First-principles data

formula; symmetry; system; measured; method; remark; result
Ag3KSe2; C2/m, no. 12; (010) biaxial strain, ε = +2.4%; -; DFT (PBEsol); -; "longest Se–X distance (X = first-shell neighbor) 2.734 Å; (010) out-of-plane strain -1.591 %"
wurtzite beryllium oxide; P6_3mc, no. 186; -; band gap 10.6 eV (wurtzite); GW (G0W0@PBE); -; calculated minimum direct band gap 10.32 eV
Al2Ga; P-3m1, no. 164; -1.5% [0001] uniaxial strain; -; r2SCAN meta-GGA; -; "DOS within ~0.2 eV of EF 0.361 states/eV per atom; Fermi-surface average of vF 14.60 10⁵ m/s; uniaxial stress (+ tensile, − compressive) -1.593 GPa"
LuLiK2Cl6; R-3m, no. 166; -; -; MACE-MPA-0 (machine-learned potential); -; formation energy -2.19 eV per atom
Zn2SnSeTe2; Cm, no. 8; -; -; HSE06@PBE; -; calculated minimum direct band gap 1.122 eV
AlMo4Se8; F-43m, no. 216; initial space group Imm2; -; PET-OMat-S (machine-learned potential); doubtful: the cell's symmetry or starting geometry may have kept it from a lower structure; ΔE relative to F-43m 0.72 meV atom⁻¹
Bi2Se; P-3m1; -; -; DFT-LDA; -; calculated band gap 0.00 eV
Zr3HfO8; P-4m2, no. 115; -; -; DFT (PBEsol); -; electron effective mass 0.81 mₑ
SrBaSb4O12; P2/m, no. 10; +1.5% [100] uniaxial strain; -; vdW-DF2; -; electron effective mass 0.40 mₑ
cadmium fluoride; -; sheet, +3% equibiaxial in-plane strain; -; PW91; -; calculated minimum direct band gap 3.861 eV
InGa3SeS3; P3m1; +0.8% biaxial strain in the (0001) plane; -; optB88-vdW; -; atomic volume 24.9 Å³/atom
NiAs-type TiAs; P63/mmc; -; -; MS2; -; "DOS within ~0.2 eV of EF 0.746 states/eV per atom; Fermi-surface average of vF 3.232 10⁵ m/s"
tungsten disulfide; P6_3/mmc, no. 194; (0001) biaxial strain, ε = +2.4%; -; PBE+D3(BJ); -; "E_strain 17.73 meV atom⁻¹; average of the two in-plane principal stresses (tension taken as positive) 6.665 GPa"
ScLaB2O6; R-3, no. 148; +1.5% [11-20] uniaxial strain; -; DFT-LDA; doubtful; electron effective mass 2.83 mₑ
Al6P5As; P3m1, no. 156; (0001) biaxial strain, ε = -1%; -; CHGNet 0.3.0 (machine-learned potential); -; atomic volume 21.1 Å³/atom
MgSn5O6; P4mm; +1.5% biaxial strain in the (001) plane, other dimensions held; -; PBE+D3(BJ); -; electron effective mass 0.36 mₑ